Computed values

CdCu₂SiTe₄ [Ama2], +6.75% shear strain between [100] and [010] by LAK => calculated energy band gap 0.73 eV
CCl₃F₃Ge [C2/m], +3% uniaxial strain along [100] by HSE06+D3 => calculated energy band gap 6.48 eV
Ag₂BaAs₂ [I4/mmm], +0.8% uniaxial strain along [001] by GGA-PBEsol => calculated energy band gap 0.00 eV
C10H10Br2N2Pd [C2/m] by HSE => calculated energy band gap 3.45 eV
Fe₂Ta [Fd-3m] by HSE => calculated energy band gap 0.00 eV [observed: Fe2Ta (P63/mmc): band gap = 0 eV (metallic, no gap)]
RhYH₆ [R-3m], -2% uniaxial strain along [0001] by GGA-PBEsol => calculated energy band gap 0.93 eV
Ni₆PdPt₂Fe₃ [Pmm2] by vdW-DF-cx => calculated energy band gap 0.00 eV
AlGa₄InP₆ [Pmm2], +3% uniaxial strain along [001] by B3PW91 => calculated energy band gap 2.54 eV